{"compound": "VMoPtNi", "space_group": "Pmmm", "method": "TM", "density of states N(E) averaged over approximately EF ± 0.2 eV [states/eV per atom]": 0.910, "average Fermi velocity [10⁵ m/s]": 3.132}
{"compound": "Ba2Cu3S5", "space_group": "Cmmm", "system": "+2% biaxial strain in the (001) plane", "method": "HISS", "remark": "doubtful: it relaxed to a cell whose proportions differ from the given one's by over 8%", "density of states N(E) averaged over approximately EF ± 0.2 eV [states/eV per atom]": 0.095, "E_strained − E_unstrained [meV/atom]": 8.339, "average in-plane stress (tensile positive) [GPa]": 2.609}
{"compound": "tetragonal CuRh", "space_group": "P4mm, No. 99", "system": "on the lattice of PtCu", "method": "r²SCAN+SOC", "density of states N(E) averaged over approximately EF ± 0.2 eV [states/eV per atom]": 1.234}
{"compound": "hexagonal SnTi2", "space_group": "P63/mmc, No. 194", "system": "-3% biaxial strain in the (0001) plane", "method": "DFT (r2SCAN)", "density of states N(E) averaged over approximately EF ± 0.2 eV [states/eV per atom]": 0.467, "E_strained − E_unstrained [meV/atom]": 34.91, "average in-plane stress (tensile positive) [GPa]": -10.94}
{"compound": "orthorhombic AlInAgZr", "space_group": "Pmmm, No. 47", "method": "r²SCAN+SOC", "density of states N(E) averaged over approximately EF ± 0.2 eV [states/eV per atom]": 0.338, "average Fermi velocity [10⁵ m/s]": 6.256}
{"compound": "monoclinic In3AuBa2", "space_group": "Cm, No. 8", "method": "DFT-PBEsol", "density of states N(E) averaged over approximately EF ± 0.2 eV [states/eV per atom]": 0.721}
{"compound": "CuAl2-type FeGe2", "system": "at 6 GPa", "method": "hybrid DFT (HSE06)", "density of states N(E) averaged over approximately EF ± 0.2 eV [states/eV per atom]": 0.209, "spin polarisation of the electronic states near the Fermi level [%]": 50.83, "maximum atom-resolved spin moment [μ_B]": 2.525, "measured": "FeGe2 (tetragonal Al2Cu type, I4/mcm) at ambient pressure: ordered moment = 1.2 μB (for Fe)"}
{"compound": "cubic ZnCuNiSc", "space_group": "F-43m, No. 216", "method": "DFT-PBEsol", "density of states N(E) averaged over approximately EF ± 0.2 eV [states/eV per atom]": 0.575, "average Fermi velocity [10⁵ m/s]": 5.285, "Hill-averaged shear modulus GH [GPa]": 40.14, "aggregate Young's modulus Y (VRH) [GPa]": 108.9, "intraband plasma frequency ωp (isotropic average) [eV]": 5.773, "product of resistivity and electron mean free path, averaged over directions [10⁻¹⁶ Ω m²]": 8.382}
{"compound": "tetragonal W2S", "space_group": "P4/nmm, No. 129", "method": "optB88-vdW", "density of states N(E) averaged over approximately EF ± 0.2 eV [states/eV per atom]": 0.584}
{"compound": "tetragonal CuHfSi2", "space_group": "P4/nmm, No. 129", "system": "+2.4% biaxial strain in the (001) plane", "method": "DFT (LDA)", "density of states N(E) averaged over approximately EF ± 0.2 eV [states/eV per atom]": 0.421}
{"compound": "orthorhombic AlIrCoTa", "space_group": "Pmmm, No. 47", "system": "on the lattice of TaRuIrAl", "method": "HSEsol", "density of states N(E) averaged over approximately EF ± 0.2 eV [states/eV per atom]": 0.256, "spin polarisation of the electronic states near the Fermi level [%]": 46.72, "maximum atom-resolved spin moment [μ_B]": 1.795}
{"compound": "trigonal VNb2HfN4", "space_group": "P3m1, No. 156", "method": "HSE12+SOC", "density of states N(E) averaged over approximately EF ± 0.2 eV [states/eV per atom]": 0.164}